Simulation summary

Task: estimate the DFT-PBEsol result for Hf1 O7 Sr3 Ti1 (#107) (+0.75% uniaxial strain along [001]).
Answer: cell volume per atom 14 Å³/atom

Q: What does PBE+U give for Ca1 Cr3 O7 (#59)?
A: The cell volume per atom is 13 Å³/atom.

Task: estimate the DFT-PBE result for Cu6RuPdN2 (P4/mmm).
Answer: cell volume per atom 12 Å³/atom

Task: estimate the DFT (LDA) result for VMo3Te2S6 (Pm).
Answer: cell volume per atom 19 Å³/atom

Task: estimate the SevenNet-0 (machine-learned potential) result for Cu1 Fe2 Ni5 (#47).
Answer: cell volume per atom 11 Å³/atom

Q: What does DFT-PBEsol give for AgLiH2O2 (Pm) (at 16 GPa)?
A: The cell volume per atom is 8 Å³/atom.

Task: estimate the DFT-PBE result for FeSi-type RuSi (P213).
Answer: cell volume per atom 13 Å³/atom

When BiSe (Fm-3m) is measured, the volume is 26.87 Å³/atom (diffraction).
Q: What does PBE+D3(BJ) give for nevskite (BiSe)?
A: The cell volume per atom is 29 Å³/atom.

Q: What does PET-OMAD-S (machine-learned potential) give for ordered Sn0.5Ge0.5 (#44) (-1% biaxial strain in the (010) plane)?
A: The cell volume per atom is 28 Å³/atom.

Q: What does DFT-PBE give for Ag1 Co1 (#38)?
A: The cell volume per atom is 15 Å³/atom.

In experiments on Al5 C3 N1 (P63mc), the volume is 11.22 Å³/atom (diffraction).
Q: What does PET-MAD-S 1.6 (machine-learned potential) give for Al5 C3 N1 (#194)?
A: The cell volume per atom is 11 Å³/atom.

Q: What does DFT-PBEsol give for Mn1 Mo1 (#65) (+1% uniaxial strain along [100])?
A: The cell volume per atom is 13 Å³/atom.

Task: estimate the DFT-PBEsol result for AlInN2 (Cmmm).
Answer: cell volume per atom 11 Å³/atom

Task: estimate the MACE-MPA-0 (machine-learned potential) result for ordered Ga0.5Al0.5N (#31) (-3% biaxial strain in the (100) plane).
Answer: cell volume per atom 11 Å³/atom

Task: estimate the r2SCAN+rVV10 result for In1 N6 Sc4 Y1 (#8).
Answer: cell volume per atom 12 Å³/atom

Task: estimate the DFT-PBE result for Ba3 Cd1 O12 Sn4 (#25).
Answer: cell volume per atom 15 Å³/atom

Q: What does DFT-r2SCAN give for Zn3InGaO6 (R3m)?
A: The cell volume per atom is 12 Å³/atom.

Q: What does DFT-PBEsol give for CoAuNi2Si4 (Pm)?
A: The cell volume per atom is 13 Å³/atom.

In experiments on As2 Co1 (P21/c), the volume is 15.42 Å³/atom (diffraction).
Task: estimate the PET-OMat-S (machine-learned potential) result for As2 Co1 (#205).
Answer: cell volume per atom 16 Å³/atom

Q: What does DFT-PBEsol give for ordered Zr0.5Ti0.5N (#166)?
A: The cell volume per atom is 11 Å³/atom.

Task: estimate the SevenNet-0 (machine-learned potential) result for Li2 Nb1 O6 Ta1 (#146) (-2% biaxial strain in the (0001) plane).
Answer: cell volume per atom 11 Å³/atom

Task: estimate the DFT-PBE result for Al1 In1 O3 (#221).
Answer: cell volume per atom 10 Å³/atom

In experiments on Ca2AuN (Cmcm), the volume is 19.89 Å³/atom (diffraction).
Q: What does MACE-MPA-0 (machine-learned potential) give for Ca2AuN (Fm-3m)?
A: The cell volume per atom is 20 Å³/atom.

When unstrained Bi1 O4 Sb1 (C2/c) is measured, the volume is 12.86 Å³/atom (293 K, diffraction).
Task: estimate the TPSS result for Bi1 O4 Sb1 (#65) (+0.8% uniaxial strain along [010]).
Answer: cell volume per atom 15 Å³/atom

Q: What does AM05 give for LiBS2 (R3m) (at 2 GPa)?
A: The cell volume per atom is 15 Å³/atom.

Task: estimate the DFT-PBE result for As5 Ta3 (#47) (at 8 GPa).
Answer: cell volume per atom 16 Å³/atom

Task: estimate the DFT-PBE result for Al1 As4 Ga4 Sb1 (#44).
Answer: cell volume per atom 25 Å³/atom

Task: estimate the PET-OMat-S (machine-learned potential) result for Al1 In1 Te3 (#194) (at 6 GPa).
Answer: cell volume per atom 29 Å³/atom

Task: estimate the DFT-PBEsol result for C1 Cr1 N2 Ti2 (#164) (-0.75% biaxial strain in the (11-20) plane).
Answer: cell volume per atom 9 Å³/atom

Q: What does DFT-PBE give for N2 Ta1 V1 (#25) (-1% uniaxial strain along [100])?
A: The cell volume per atom is 10 Å³/atom.

As measured, unstrained Ru (P63/mmc) has a volume of 13.57 Å³/atom (diffraction).
Task: estimate the PW91 result for Ru (-1.6% biaxial strain in the (10-10) plane).
Answer: cell volume per atom 14 Å³/atom

Q: What does DFT-r2SCAN give for ordered Sc0.25Al0.75N (#221)?
A: The cell volume per atom is 9 Å³/atom.